Computed values

tetragonal Zn₃CuHf₄ (P4/mmm, #123), neutral copper antisite on the hafnium site (14-fold site), pure-element reservoirs, 32-atom supercell by GGA-PBEsol -> formation energy 0.57 eV
orthorhombic TaZrCrC₃ (Imm2, #44), silicon on the carbon site (site 3 of 3), site fraction 1/15 by GGA-PBEsol -> density of states within about 0.4 eV of the Fermi level 0.393 states/eV per atom, spin polarisation near the Fermi level 7.55 %, net spin moment of the cell 2.754 μB, largest spin moment on one atom 1.473 μB
trigonal MoTi₂CrN₄ (P3m1, #156), cobalt on the chromium site, site fraction 1/4 by GGA-PBEsol -> density of states within about 0.4 eV of the Fermi level 0.570 states/eV per atom, spin polarisation near the Fermi level -1.08 %, net spin moment of the cell 0.483 μB, largest spin moment on one atom 0.774 μB
TiSn2S6, sheet by r²SCAN -> lattice constant a 6.264 Å, height between the outermost atoms 2.864 Å
triclinic Zn₈Au₃La₃ (P1̄, #2) by r²SCAN -> lattice constant a 4.492 Å, lattice constant b 8.319 Å, lattice constant c 8.512 Å
orthorhombic W₉V₂Nb (Immm, #71) by r²SCAN (remark: doubtful: the average over energy may be far from the value at the Fermi level itself, and can even change the other way) -> density of states within about 0.4 eV of the Fermi level 0.426 states/eV per atom
rhombohedral CuAg₆(112̄0) surface (R3̄m, #166), 4.3-Å-thick slab by r²SCAN -> surface energy 1.13 J/m2
hexagonal B₆P₅N (P6̄2m, #189) by vdW-DF -> hole mass (harmonic mean over directions) 0.241 m_e
Nb4WC2N3 (P3m1) by r²SCAN -> lattice constant a 2.968 Å, lattice constant c 14.38 Å
monoclinic Au₄Pd₃Ti₂ (C2/m, #12) by PET-MAD-S 1.6 (machine-learned potential) -> formation energy -0.47 eV/atom
cubic Sc₂O₃, bromine on the oxygen site, site fraction 1/24 by TM -> calculated widest gap near the Fermi level 2.999 eV, calculated gap between filled and empty levels 0.625 eV [experiment: undoped Sc2O3 (Ia-3): band gap = 6.3 eV]
AuRhLa₃, thin film exposing the (110) face, slab thickness of about 12 Å, surface indexed in the ordered cell by GGA-PBEsol -> density of states within about 0.2 eV of the Fermi level 1.113 states/eV per atom
CuSO₄, nitrogen on the oxygen site (1-fold site) in a sheet, site fraction 1/16 by SOGGA (remark: not the ground state) -> net spin moment of the cell 3 μB, largest spin moment on one atom 0.524 μB
Au2Ag3 (Fdd2), (100) surface, 9.7 Å film by MS-PBEl (remark: doubtful: it includes the strain energy of another functional's geometry) -> surface energy 0.66 J/m2
triclinic TiS₂I₂ (P1̄, #2), 2D slab, 1 ML by r2SCAN+D3(BJ) -> ionization potential 6.07 eV
monoclinic NiRb₄O₄ (C2/m, #12), neutral missing rubidium atom (6-fold site), pure-element reservoirs, 36-atom supercell by r²SCAN (remark: doubtful: it includes the strain energy of another functional's geometry) -> formation energy 2.43 eV